MnO (P42/mmc, tetragonal) by PBEsol (remark: not the ground state) -> net moment 1.6 μB per atom
S7SeVW3 (P3m1, trigonal), -1% biaxial strain in the (0001) plane by PBE -> net moment 0.1 μB per atom
LiNiO2 (Imma, orthorhombic) by PBE -> net moment 0.1 μB per atom
L10 NiFe (P4/mmm) by PBEsol -> net moment 1.6 μB per atom [measured: Fe0.5Ni0.5 (alloy, Fm-3m): saturation moment per atom = 1.69 μB (experimental value quoted from Swartzendruber et al.)]
V3CrO8 (C2/m), -1.5% biaxial strain in the (100) plane by PBE -> net moment 0.4 μB per atom
NiO5Zr2 (Cmcm, orthorhombic) by r2SCAN -> net moment 0.0 μB per atom
VBO3 (R-3c), on the lattice of CrBO3 by HSE03 -> net moment 0.4 μB per atom [measured: unstrained VBO3 (R-3c): net moment = 0.362 μB/atom (from static magnetisation)]
Ag2CrTi2 (I4/mmm, tetragonal), at 7.5 GPa by PBE -> net moment 0.8 μB per atom
CoFeO8Te3 (C2, monoclinic) by r2SCAN -> net moment 0.0 μB per atom
Co2PtAl4 (Cm), on the lattice of Co2NiAl4 by PBEsol -> net moment 0.0 μB per atom
BrNV (Cmmm, orthorhombic), at 6 GPa by PBE -> net moment 0.2 μB per atom
CaCd4Sb4Ti (P2/m, monoclinic) by PBEsol -> net moment 0.2 μB per atom
SnVGe2 (P-4m2) by LAK -> net moment 0.2 μB per atom
F3FeK (P4/mmm, tetragonal), +3% shear strain between [001] and [110] by PBEsol -> net moment 0.0 μB per atom
CdCuO2 (R3m, rhombohedral) by PBEsol -> net moment 0.1 μB per atom
MoReSe4 (P-6m2, hexagonal) by vdW-DF-cx -> net moment 0.0 μB per atom